Li7TaO6 (space group R3), +1.5% biaxial strain in the (0001) plane / r2SCAN / direction-averaged hole mass mh (harmonic mean): 1.214 m0
GeS4Sn (space group I-4), +2.4% uniaxial strain along [100], other dimensions held / PBE0@PBE / calculated electronic band gap: 3.8 eV
BiSb3S6, sheet, +1% uniaxial strain in its plane, at right angles to a shortest lattice vector / PBE / resulting in-plane strain in the transverse direction: -0.042 %
Pt6ZnSn intermetallic (space group P4/mmm), +1.2% uniaxial strain along [001] / PET-OMat-S (machine-learned potential) / strain energy per atom: 0.636 meV/atom / tension-positive uniaxial stress: 1.107 GPa
MgO6Si2Zn (space group R3) / PBEsol / direction-averaged hole mass mh (harmonic mean): 2.194 m0
Ge2MgO6Zn (space group Pmc21) / PBE / cell volume per atom: 10 A^3/atom
CdGe2SnO5 (space group P3m1), on the lattice of ZnGe2SnO5 / rVV10 / average nearest-neighbor distance: 2.106 Å / average of the 3 shortest interatomic distances from the Cd site: 2.082 Å
Be2ZnCd3Te6 (beryllium zinc cadmium telluride) (space group P1) / HSE06@PBE / calculated smallest direct gap: 2.229 eV
TiRuSi (titanium ruthenium silicide) (space group Pnma) / PBE / longest center-to-vertex distance in the Ti coordination polyhedron: 3.499 Å
wurtzite GaP (space group P63mc) / r2SCAN+D4 / cell volume per atom: 20 A^3/atom [lab value: GaP (F-43m): volume 20.24 Å³/atom (diffraction)]
BaCaZr2O6 (barium calcium zirconium oxide) (space group Amm2) / PBEsol / cell volume per atom: 14 A^3/atom
rock-salt CsH / MACE-MPA-0 (machine-learned potential) / cell volume per atom: 32 A^3/atom [lab value: volume 32.40 Å³/atom (diffraction)]
InGa5As6 (indium gallium arsenide) (space group P3m1), -3% uniaxial strain along [0001] / r2SCAN (remark: without LO-TO splitting) / highest Γ-point phonon frequency: 289 cm⁻¹
SnC (tin carbide) (space group P3m1) / HSE06@PBE / calculated electronic band gap: 1.4 eV
Ga2GeSe2Te2 (space group I-4m2) / SevenNet-0 (machine-learned potential) (remark: without LO-TO splitting) / highest Γ-point phonon frequency: 235 cm⁻¹
Y6ScAlN8 (yttrium scandium aluminum nitride) (space group C2/m) / SevenNet-0 (machine-learned potential) / enthalpy of formation: -1.6 eV per atom